TiZrSnC (titanium zirconium tin carbide) (space group #186)
functional: MACE-MPA-0 (machine-learned potential)
lowest ω_opt(Γ) (< 0 if imaginary): 68.47 cm-1

intermetallic NbAu₂ (space group #191), at p = 8 GPa
functional: PET-OMAD-S (machine-learned potential)
lowest ω_opt(Γ) (< 0 if imaginary): 46.12 cm-1

intermetallic SrMgAg₂In₂ (space group #164), sheared by +1.5% between the [11̄00] and [0001] axes
functional: DFT-r2SCAN
lowest ω_opt(Γ) (< 0 if imaginary): 50.63 cm-1

SrCuAgPbSSe₃ (space group #1)
functional: DFT-PBEsol
lowest ω_opt(Γ) (< 0 if imaginary): 32.91 cm-1

BaSrHf₃S₈ (barium strontium hafnium sulfide) (space group #8)
functional: MACE-MPA-0 (machine-learned potential)
lowest ω_opt(Γ) (< 0 if imaginary): 52.26 cm-1

HfVSe₂Te₂ (space group #187), lattice parameters set to HfMoSe₂Te₂ values
functional: rVV10
lowest ω_opt(Γ) (< 0 if imaginary): 16.32 cm-1

GaAlN2 (space group R3m), +2% biaxial strain in the (10-10) plane
functional: DFT-PBEsol
lowest ω_opt(Γ) (< 0 if imaginary): 110.7 cm-1
average high-frequency dielectric constant: 5.339
directionally averaged long-wavelength refractive index: 2.311
measured: Al0.5Ga0.5N (alloy, P63mc): electronic permittivity = 4.4 (film, in the basal plane, infrared ellipsometry)

AgAuS2 (space group C2/m), -1% uniaxial strain along [100]
functional: rVV10
lowest ω_opt(Γ) (< 0 if imaginary): 47.63 cm-1

monoclinic silicon arsenide, at p = 6 GPa
functional: r2SCAN+D3(BJ)
lowest ω_opt(Γ) (< 0 if imaginary): 69.38 cm-1

RuZn2Ge (space group P63/mmc)
functional: DFT-PBEsol
lowest ω_opt(Γ) (< 0 if imaginary): 72.69 cm-1

r-boron nitride (space group #160)
functional: DFT (LDA)
lowest ω_opt(Γ) (< 0 if imaginary): 724.1 cm-1

InSbS₃ (space group #36), uniaxial strain ∥ [010]: -1.2%
functional: HSE06+D3(BJ)
lowest ω_opt(Γ) (< 0 if imaginary): 35.75 cm-1

Co₃Ga₂Ge (cobalt gallium germanide) (space group #65), sheared by +2.4% between the [100] and [001] axes
functional: DFT-PBEsol
lowest ω_opt(Γ) (< 0 if imaginary): 97.31 cm-1

SnGeSi₂O₈ (space group #65)
functional: DFT-r2SCAN
lowest ω_opt(Γ) (< 0 if imaginary): 165.8 cm-1
average lattice thermal conductivity at 300 K: 28.40 W/m·K
orientation-averaged phonon thermal conductivity at 300 K for isotopically pure material: 29.48 W/m·K

MgPb₃S₂Se₂ (space group #25)
functional: DFT-PBEsol
lowest ω_opt(Γ) (< 0 if imaginary): 35.90 cm-1

ZrVI6 (space group P-31m)
functional: DFT (LDA)
remark: not the ground state
lowest ω_opt(Γ) (< 0 if imaginary): 45.52 cm-1

CuSbTe (space group #31)
functional: PET-OMat-S (machine-learned potential)
lowest ω_opt(Γ) (< 0 if imaginary): 56.97 cm-1

Ba3SrAu2O4Br2 (space group Cm)
functional: SevenNet-l3i5 (machine-learned potential)
lowest ω_opt(Γ) (< 0 if imaginary): 35.82 cm-1

triclinic CaGe₂O₅, +2% biaxial strain parallel to (100)
functional: rigid-ion Morse (force field)
lowest ω_opt(Γ) (< 0 if imaginary): 81.92 cm-1

WC-type molybdenum phosphide, sheared by +2.25% between the [112̄0] and [11̄00] axes
functional: vdW-DF-C09
lowest ω_opt(Γ) (< 0 if imaginary): 409.7 cm-1

TiNbZn2 (space group P4/mmm), +2% uniaxial strain along [100], other dimensions held
functional: PET-MAD-S 1.6 (machine-learned potential)
lowest ω_opt(Γ) (< 0 if imaginary): 152.3 cm-1

Lu₂InSn₃O₆ (lutetium indium tin oxide) (space group #12), -3% (010) biaxial strain, out-of-plane dimension fixed
functional: DFT-r2SCAN
lowest ω_opt(Γ) (< 0 if imaginary): 34.52 cm-1

Ga₃Al₂P₄Sb (space group #160)
functional: MACE-MPA-0 (machine-learned potential)
lowest ω_opt(Γ) (< 0 if imaginary): 42.96 cm-1

ScIn₂AlN₄ (scandium indium aluminum nitride) (space group #166)
functional: PET-MAD-S 1.6 (machine-learned potential)
lowest ω_opt(Γ) (< 0 if imaginary): 98.24 cm-1

TaCuSi2 (space group P4/nmm)
functional: PET-OMat-S (machine-learned potential)
lowest ω_opt(Γ) (< 0 if imaginary): 97.92 cm-1

Ta₂V₄C₃N₃ (space group #156)
functional: MACE-MPA-0 (machine-learned potential)
lowest ω_opt(Γ) (< 0 if imaginary): 49.57 cm-1

Hf₂CrN₃ (hafnium chromium nitride) (space group #71)
functional: MACE-MPA-0 (machine-learned potential)
lowest ω_opt(Γ) (< 0 if imaginary): 105.7 cm-1

Mo3Ru (space group Immm)
functional: DFT-HSE06
lowest ω_opt(Γ) (< 0 if imaginary): 100.0 cm-1

Sr₂RuH₆ (strontium ruthenium hydride) (space group #225), +2% biaxial strain parallel to (001)
functional: DFT-PBEsol
lowest ω_opt(Γ) (< 0 if imaginary): 125.9 cm-1
average high-frequency dielectric constant: 4.413
directionally averaged long-wavelength refractive index: 2.101
extraordinary minus ordinary refractive index: -0.007

Ca₃Zn₃BiAs₂H₃ (space group #146)
functional: DFT-r2SCAN
lowest ω_opt(Γ) (< 0 if imaginary): 66.25 cm-1
average high-frequency dielectric constant: 10.18
directionally averaged long-wavelength refractive index: 3.191

ilmenite NiTiO3 (space group R-3), +3% uniaxial strain along [1-100]
functional: DFT-HSE06
remark: not the ground state
lowest ω_opt(Γ) (< 0 if imaginary): 185.1 cm-1

Au₃TaSe₂Te₂ (space group #35)
functional: DFT-r2SCAN
lowest ω_opt(Γ) (< 0 if imaginary): 28.99 cm-1
average lattice thermal conductivity at 300 K: 1.017 W/m·K
orientation-averaged phonon thermal conductivity at 300 K for isotopically pure material: 1.018 W/m·K